DFT results

We ran PBEsol+D3(BJ)-ATM on MgCu2SiSe4 in I-42m and found that its atomic volume is 21.0 A^3/atom. In experiments on MgCu2SiSe4 (Pmn21), the volume is 21.98 Å³/atom (293 K, diffraction).
When ScMnGe in P-62m is calculated with HSE06, the atomic volume is 18.2 A^3/atom.
When ScTiCo4Al2 in P4/mmm is calculated with r2SCAN+rVV10, the atomic volume is 12.5 A^3/atom.
When Mg2AgInSe4 in Cm is calculated with SG4, the atomic volume is 26.5 A^3/atom.